First-principles data

Pd2Pt4Ge3 [Amm2], (010) surface, 11.6 Å film by LDA => surface energy γ 1.74 J/m²
Al<sub>3</sub>PAs<sub>2</sub>(100) surface [I-4m2], film thickness 5.9 Å by HSE => VBM depth below vacuum 5.88 eV
wurtzite ZnTe [P63mc], (11-20) surface, 4.3 Å film by HSE06@PBE => computed band gap E<sub>g</sub> 3.57 eV [experiment: ZnTe (P63mc): optical gap = 3.13 eV (nanostructure, 1.5 nm, (11-20) face, UV-Vis absorption)]
ilmenite CdSnO<sub>3</sub>(11-20) surface, film thickness 11.0 Å by GGA-PBEsol => VBM depth below vacuum 6.87 eV
Zr2N [P42/mnm], (001) surface, 8.2 Å film by rev-vdW-DF2 => computed band gap E<sub>g</sub> 0.00 eV
Si<sub>2</sub>CGe [Cm], neutral Ge monovacancy (VGe) (site 2 of 3), vs. pure elements, 24 atoms/cell by optB88-vdW (remark: doubtful: it includes the strain energy of another functional's geometry) => E<sub>f</sub> -0.12 eV
Ba2SrCa15 [C2/m] by MACE-MPA-0 (machine-learned potential) => bulk modulus B<sub>0</sub> 16 GPa
L12 YPt<sub>3</sub> [Pm-3m], neutral Pt monovacancy (VPt), 32-atom supercell, Pt-rich conditions by GGA-PBE (remark: doubtful: it includes the strain energy of another functional's geometry) => E<sub>f</sub> 1.44 eV
CaMg<sub>3</sub>F<sub>8</sub> (calcium magnesium fluoride) [Pm-3m] by revPBE (remark: doubtful: the cell and its end members may not have kept one structure) => ΔE<sub>mix</sub> vs. Fm-3m CaF<sub>2</sub> and Fm-3m MgF<sub>2</sub> 32.77 meV atom⁻¹
VMoS2Te2 [P-6m2] by LDA (remark: doubtful) => density of states within about 0.4 eV of the Fermi energy 0.542 states/eV per atom
rhombohedral SbI3 [R-3] by PBE+D3(BJ) => m<sub>h</sub>* (harmonic average over directions) 1.127 m0
galena (PbS) [Fm-3m] by GGA-PBE => E<sub>f</sub> -0.56 eV per atom [experiment: formation enthalpy = -100.4 kJ/mol (298 K)]
AuBr, Se substituting for Br in a sheet, 1 in 18 by HSE => VBM depth below vacuum 5.76 eV
W<sub>2</sub>MoSi<sub>6</sub> (tungsten molybdenum silicide) [C222], (001) face, film thickness 6.6 Å by r²SCAN+rVV10 => WF 4.26 eV
Zn2SSe [Cm], (010) surface, 3.9 Å film by GGA-PBEsol => surface energy γ 0.35 J/m²
PtNiGe2 [Pmc21] by GGA-PBE => lattice parameter along the a axis 3.605 angstrom, unit-cell edge length b 6.066 angstrom, unit-cell parameter c 5.579 angstrom, mass per unit volume 10.86 g cm⁻³, nearest-neighbor distance averaged over all atoms 2.423 angstrom, minimum interatomic distance 2.409 angstrom
Hf-Zr compound HfZr, (11-20) film, ca. 10 Å thick by GGA-PBE => WF 3.14 eV
InTe [C2/m], (110) surface, 8.3 Å film by GGA-PBE => VBM depth below vacuum 5.16 eV
Rb<sub>2</sub>SBr<sub>3</sub>I<sub>3</sub> [R3m], Sr atom occupying a Rb lattice site (SrRb) (site 1 of 2), 25% Sr substitution by HSE (remark: doubtful) => M<sub>tot</sub> per cell 0.000 μ_B, max. atomic spin moment m<sub>s</sub> 0.000 μ_B
CaMgSi (calcium magnesium silicide) [Pnma], (010) face, film thickness 6.6 Å by GGA-PBEsol => VBM depth below vacuum 3.73 eV
WS<sub>2</sub> (tungsten sulfide) [P6<sub>3</sub>/mmc], sheet, 2-layer slab by LDA => VBM depth below vacuum 5.45 eV [experiment: WS2 (R3m): ionisation energy = 5.74 eV (film, 1 layer)]
In<sub>3</sub>Ga<sub>2</sub>As<sub>5</sub> (indium gallium arsenide) [Cm], (11-20) face, film thickness 8.4 Å by WC => computed smallest direct gap 1.073 eV
Ni-Pt compound NiPt [R-3m], (11-20) face, film thickness 6.7 Å by GGA-PBEsol => WF 4.89 eV
Pt3PdGeSi3 [Pm] by rev-vdW-DF2 (remark: doubtful: it includes the strain energy of another functional's geometry) => E<sub>f</sub> -0.54 eV per atom